| compound | space group | case | theory | remark | result | experimental value |
|---|---|---|---|---|---|---|
| Ag₃Ga₃S₃Te₂Se | P31m | - | r2SCAN+D3(BJ) | without LO-TO splitting | top optical phonon 310 cm-1 | - |
| MgPb₃Sn₂S₆ | P3m1 | in the unit cell of MgPb₃Sn₂Se₆ | r²SCAN | without LO-TO splitting | top optical phonon 257 cm-1 | - |
| CsVS2 | C2/c | - | GGA-PBEsol | - | longitudinal speed of sound in a polycrystal 3.045 km/s; transverse speed of sound in a polycrystal 1.631 km/s; elastic Debye temperature 176.8 K | - |
| TaVCrRu | P4mm | - | HSE06 | - | elastic Debye temperature 460.4 K | - |
| SrLuAgS₃ | Cmcm | - | GGA-PBEsol | - | hole mass (harmonic mean over directions) 0.503 m_e; shear modulus (Hill average) 23.95 GPa; Young's modulus (Hill average) 63.39 GPa; highest zone-centre vibration of the computed cell 303.6 cm⁻¹; Poisson's ratio (Hill average) 0.324; longitudinal speed of sound in a polycrystal 3.909 km/s | - |
| Ti₆GaN | R-3 | - | rev-vdW-DF2 | - | density of states within about 0.2 eV of the Fermi level 1.004 states/eV per atom | - |
| Ga₂TeS | P6₃mc | +2.4% isotropic strain within the (0001) plane | r2SCAN+D3(BJ) | - | lowest optical phonon at the zone centre (negative if imaginary) 18.17 cm⁻¹ | - |
| NbOCl2Br | C2/m | at 2 GPa | HSE06+D3(BJ) | - | theoretical band gap 3.16 eV | - |
| Y₃Co₂Ga | P4/mmm | -2.25% biaxial (001) strain at constant perpendicular cell length | GGA-PBEsol | without LO-TO splitting | top optical phonon 210 cm-1 | - |
| FePt₄ | I4/m | - | LDA | - | net moment 0.73 μB/atom | - |
| MnP-type platinum monogermanide | - | +1.5% isotropic strain within the (100) plane | r²SCAN | - | lattice constant a 5.690 Å; lattice constant b 3.773 Å; lattice constant c 6.206 Å; density 13.35 g/cm³; mean distance to the nearest neighbour 2.480 Å; shortest distance from Ge to its first shell of neighbours 2.480 Å | PtGe (Pnma): a = 5.75, b = 3.72, c = 6.11 Å (powder, X-ray diffraction, on the paper's own axes) |
| Y₃Ru₂Au | P4/mmm | - | GGA-PBEsol | - | bulk modulus 113 GPa | - |
| Al₅As₂P₃ | R3m | - | r²SCAN | - | static permittivity 9.8 | - |
| YFe₂GeSi | I4mm | +1.5% isotropic strain within the (001) plane | MACE-MPA-0 (machine-learned potential) | - | energy relative to the unstrained cell 2.765 meV/atom; mean in-plane stress, positive in tension 1.938 GPa | - |
| HfPt8 | I4/mmm | - | GFN1-xTB (tight binding) | without LO-TO splitting | top optical phonon 126 cm-1 | - |
| CsLiSO4 | F-43m | - | GGA-PBEsol | - | energy of formation -2.00 eV/atom | - |